First-principles data

When OsZrP (P-62m, No. 189) is calculated with r²SCAN, the formation energy is -1.01 eV/atom.
We ran r2SCAN+rVV10 on SrPd2Bi (Pmmn) and found that its formation energy is -0.64 eV/atom.
When Ca2Cu2Ag (C2/c) is calculated with r²SCAN, the formation energy is -0.15 eV/atom.
We ran r²SCAN on VNi2P3 (Pmc21) and found that its formation energy is -0.59 eV/atom.
When Pt6PdU (P4/mmm, No. 123) is calculated with r²SCAN, the formation energy is -0.49 eV/atom.
We ran r²SCAN on TiPd3In (C2/m) and found that its formation energy is -0.60 eV/atom.
We ran r²SCAN on AlNi9La2 (Cmmm, No. 65) and found that its formation energy is -0.32 eV/atom. When LaNi4.5Al0.5 (alloy, P6/mmm) is measured, the formation enthalpy is -191.8 kJ/mol (298.15 K, solution calorimetry in HCl).
When Heusler InAu2Lu is calculated with r²SCAN, the formation energy is -0.73 eV/atom.